TPSS gives bcc elemental sodium (remark: doubtful: the cell isn't fully relaxed) a D(E) averaged from about 0.2 eV below to about 0.2 eV above EF of 0.479 states/eV per atom and a ⟨vF⟩ of 10.38 10⁵ m/s. PBE predicts that Co2NiSi6 [I4/mmm] (-1.2% biaxial strain in the (001) plane) has an average volume per atom of 12.8 Å^3/atom. LDA gives Hg2H [P-3m1] a density ρ of 13.52 g/cm3, an average nearest-neighbor distance of 2.379 Å, a cell parameter a of 3.595 Å, a unit cell dimension c of 4.415 Å and a mean Hg-site bond distance (CN = 3) of 2.379 Å. rev-vdW-DF2 gives H12N6O4Pd [C2/m] (remark: doubtful: two programs disagree under rev-vdW-DF2) an average volume per atom of 8.7 Å^3/atom. LAK gives Ge2HfSi2Ta3 [Pm] (at 3 GPa) a calculated band gap of 0.00 eV. PBEsol gives ClCu2N [C2] a D(E) averaged from about 0.2 eV below to about 0.2 eV above EF of 0.439 states/eV per atom and a ⟨vF⟩ of 3.666 10⁵ m/s. rev-vdW-DF2 predicts that GeHf5N8 [Pm] (remark: doubtful) has a directionally averaged hole effective mass (harmonic mean) of 1.876 m₀. PBE gives R8 elemental silicon (+0.5% axial strain in the [0001] direction) an E_strained − E_unstrained of 0.168 meV/atom and a uniaxial normal stress (compression negative) of 0.603 GPa. LDA predicts that Br2Cs2F4Zr [P4/mmm] (uniaxial [001] strain of +2%, laterally clamped) (remark: doubtful) has a D(EF) of 0.412 states/eV per atom. PBE gives AgCsF3 [I4/mcm] ((100) biaxial strain, ε = -1.2%) a D(E) averaged from about 0.2 eV below to about 0.2 eV above EF of 0.215 states/eV per atom, an E_strained − E_unstrained of 1.108 meV/atom and an average of the two in-plane principal stresses (tension taken as positive) of -0.977 GPa. r2SCAN+D3(BJ) predicts that magnesium germanium diarsenide [R-3m] has an average volume per atom of 19.5 Å^3/atom. optB88-vdW gives HfTe6VZr [P3m1] a D(E) averaged from about 0.2 eV below to about 0.2 eV above EF of 0.490 states/eV per atom, a spin polarization P close to the Fermi level of 44.50 % and a largest on-site spin moment of 1.591 μB. PBEsol+D3 gives disodium metasilicate [Cmc2_1] ((010) biaxial strain, ε = +1.2%) an average volume per atom of 12.8 Å^3/atom. Experimentally, unstrained Na2SiO3 (Cmc21) has a volume of 12.58 Å³/atom (diffraction). PBEsol gives Ga4MgO8Zn [F-43m] a calculated band gap of 2.80 eV. Experiment gives Zn0.5Mg0.5Ga2O4 (alloy, spinel, Fd-3m) an optical gap of 4.75 eV (single crystal, 298 K, direct, from α² extrapolation, optical absorption). PBEsol gives costibite CoSbS [Pmn21] (at 2.5 GPa) a maximum distance from S to its first-shell neighbors of 2.535 Å and a ΔV/V0 of -1.792 %. PBE gives Ga2PSb [P3m1] (on the lattice of Al2PSb) (remark: without LO-TO splitting) a highest phonon wavenumber at q = 0 (without LO–TO splitting) of 326 cm⁻¹.